First-principles data

According to HSE06@PBE, zinc silicate [I-42d] (-3% strain applied along the [001] axis) has a computed electronic band gap of 4.7 eV. When unstrained Zn2SiO4 (willemite, R-3) is measured, the band gap is 5.4 eV. According to PBEsol, YbMn2Pb2 [I4/mmm] (remark: not the ground state; 4f levels left out) has a computed electronic band gap of 0.0 eV. At the HSE06 level, Ba2RhAu [R3m] shows a computed electronic band gap of 0.0 eV. At the DD-r²SCANH level, InS [P63/mmc] (at 4 GPa) shows a computed electronic band gap of 2.2 eV. In the lab, InS (Pnnm) at ambient pressure shows a band gap of 1.9 eV (single crystal, 300 K, optical measurements). According to PBEsol, wurtzite cadmium sulfide has a computed electronic band gap of 1.1 eV. As measured, CdS (P63mc) has a band gap of 2.4 eV (295 K). At the r²SCAN+rVV10 level, Ni6CoSi7 [P4/mmm] shows a computed electronic band gap of 0.0 eV. At the HSE06+D3 level, InSH [Pm] (+1% uniaxial strain along [001]) shows a computed electronic band gap of 2.5 eV. According to PBEsol+DMFT, Pd3TeSe5 [R3] has a computed electronic band gap of 0.0 eV. According to M08-SO, Na3BrI2 [P1] (ordered, space group P1, 50% unlike pairs) has a computed electronic band gap of 5.9 eV. According to DD-RSH-CAM, BiCrI6 [C2] has a computed electronic band gap of 2.2 eV. According to AM05, Rb2PbTe2 [Ibam] (+0.75% isotropic strain within the (001) plane) has a computed electronic band gap of 1.5 eV. At the r2SCAN level, Fe3PdNi12 [P4/mmm] shows a computed electronic band gap of 0.0 eV.